First-principles data

Crystal  Symmetry  System  observed  Theory  Volume [Å³/atom]
CoFe5  P-3m1  -  -  EAM (force field)  11.7
BiGe2SbTe5  Cm  -2.25% biaxial strain in the (001) plane  -  DFT (PBEsol)  29.4
rock-salt indium arsenide  Fm-3m  -  InAs (F-43m): volume 27.79 Å³/atom (diffraction)  DFT (r2SCAN)  22.9
AlO6ScY2  Cm  -  -  DFT (PBE)  14.2
O6PbSrTi2  Fm-3m  -2% uniaxial strain along [001]  -  DFT (PBEsol)  11.9
CaCdS3Zn  P3m1  -2% biaxial strain in the (0001) plane  -  vdW-DF-C09  24.3
Al3As8B5  Cm  -2% biaxial strain in the (010) plane  -  DFT (r2SCAN)  16.9
ZnSnO3 (zinc metastannate)  C2/m  +1.5% uniaxial strain along [001]  -  rigid-ion Morse (force field)  12.2
As3Ga2In2P  P3m1  +1% biaxial strain in the (10-10) plane  -  DFT (PBEsol)  25.1
MoN2W  P3m1  +0.75% biaxial strain in the (0001) plane  -  DFT (PBE)  10.3
Al2In3N6Y  Cm  -  -  PET-OMAD-S (machine-learned potential)  14.0
BiSb3Pb4O14  R-3m  -  -  MACE-MPA-0+D3(BJ) (machine-learned potential)  14.5